## Al3Rh2Fe in P4/mmm
DFT-PBEsol results
E_form: -0.87 eV atom⁻¹

## TaK3SeTe3 in Cm, Cm ordering, 44% unlike pairs
hybrid DFT (HSE06) results
volume: 38.9 Å^3/atom

## TiWCo9Cu in R3m, +1.5% uniaxial strain along [1-100]
DFT (r2SCAN) results
remark: doubtful
calculated band gap: 0.00 eV

## chalcopyrite silver aluminium telluride, at 4.5 GPa
DFT-PBEsol results
volume: 27.9 Å^3/atom
lab value: AgAlTe2 (I-42d) at ambient pressure: volume 29.31 Å³/atom (diffraction)

## ZnAg2F4 in I4/mmm
G0W0+BSE results
binding energy of the lowest zero-momentum exciton: 1.017 eV
excitation energy of the lowest-lying bright excitonic state: 3.867 eV
refractive index at 589 nm including excitonic effects: 1.656

## Au3La3AsP2H3 in R3
TASK results
direction-averaged hole mass m_h (harmonic mean): 0.234 mₑ

## Al2In3N4As in Imm2, (001) plane strained biaxially by +1.6%, remaining dimensions unchanged
DFT (r2SCAN) results
mean density of states in a window of roughly ±0.2 eV centred on E_F: 0.083 states/eV per atom
energy relative to the unstrained structure: 6.653 meV per atom
average in-plane normal stress (+ tensile, − compressive): 4.379 GPa

## magnesium indium selenide in I-4
r2SCAN+D3(BJ) results
volume: 28.1 Å^3/atom

## MoRu3N2 in P3m1
DFT-PBEsol results
E_form: 0.29 eV atom⁻¹

## Ti6RuRh in I4/mmm, on the lattice of Zr6RuRh
MS-PBEl results
mean density of states in a window of roughly ±0.2 eV centred on E_F: 1.476 states/eV per atom

## Al3MnY3SiGe in P-6, ferromagnetic (10-10) sheets with alternating magnetization
HISS results
calculated band gap: 0.00 eV

## Al3Fe5 in Cmmm, -0.75% axial strain in the [001] direction
DFT-PBEsol results
magnetization M: 0.42 μB per atom